First-principles data

Crystal & Symmetry & Functional & Remark & Result & lab value \\
\hline
rhombohedral KSmS$_{2}$ & R-3m, #166 & hybrid DFT (HSE06) & 4f levels left out & theoretical minimum vertical gap between the valence and conduction bands 3.75 eV; theoretical SOC-corrected band gap 3.09 eV & - \\
SrB2S4 & P21/c & hybrid DFT (HSE06) & - & theoretical minimum vertical gap between the valence and conduction bands 3.83 eV; mass density 2.96 g/cm3; decomposition energy ΔE$_{d}$ (compound minus competing phases) -26 meV/atom & - \\
CdZn2S3 & Cc & hybrid DFT (HSE06) & - & theoretical minimum vertical gap between the valence and conduction bands 2.83 eV & - \\
CdInAsS & Pmn21 & hybrid DFT (HSE06) & - & theoretical minimum vertical gap between the valence and conduction bands 0.86 eV; theoretical SOC-corrected band gap 0.84 eV & - \\
Al2GeS & I-42d & r2SCANh & - & theoretical minimum vertical gap between the valence and conduction bands 2.29 eV; theoretical SOC-corrected band gap 1.91 eV; mass density 3.02 g/cm3; decomposition energy ΔE$_{d}$ (compound minus competing phases) 39 meV/atom & - \\
orthorhombic CsNaSi$_{2}$O$_{5}$ & Pna2$_{1}$, #33 & hybrid DFT (HSE06) & - & theoretical minimum vertical gap between the valence and conduction bands 6.34 eV; theoretical SOC-corrected band gap 6.34 eV & - \\
monoclinic Ag$_{2}$ZnSnTeSe$_{3}$ & Cm, #8 & hybrid DFT (HSE06) & - & theoretical minimum vertical gap between the valence and conduction bands 0.48 eV & - \\
ferroelectric LiNbO3 & R3c & hybrid DFT (HSE06) & - & theoretical minimum vertical gap between the valence and conduction bands 5.18 eV; mass density 4.66 g/cm3; decomposition energy ΔE$_{d}$ (compound minus competing phases) -27 meV/atom & smallest direct gap = 3.8 eV (single crystal, optical absorption), density = 4700 kg/m³ (single crystal, trigonal 3m) \\
tetragonal ZnSb$_{2}$O$_{4}$ & P4$_{2}$/mbc, #135 & hybrid DFT (HSE06) & - & theoretical minimum vertical gap between the valence and conduction bands 3.68 eV; theoretical SOC-corrected band gap 3.64 eV & - \\
monoclinic ZrSeS$_{2}$ & P2$_{1}$/m, #11 & hybrid DFT (HSE06) & - & theoretical minimum vertical gap between the valence and conduction bands 1.26 eV; theoretical SOC-corrected band gap 1.15 eV & - \\
orthorhombic BaCu$_{2}$SnSe$_{4}$ & Ama2, #40 & HSE06+D3 & - & theoretical minimum vertical gap between the valence and conduction bands 1.75 eV; theoretical SOC-corrected band gap 1.68 eV; mass density 5.77 g/cm3; decomposition energy ΔE$_{d}$ (compound minus competing phases) 1 meV/atom & band gap = 1.8 eV, band gap = 1.72 eV (powder), density = 5.555 g/cm³ (orthorhombic, X-ray density) \\
orthorhombic Zn$_{2}$GaO$_{2}$N & Cmc2$_{1}$, #36 & hybrid DFT (HSE06) & - & theoretical minimum vertical gap between the valence and conduction bands 2.39 eV & - \\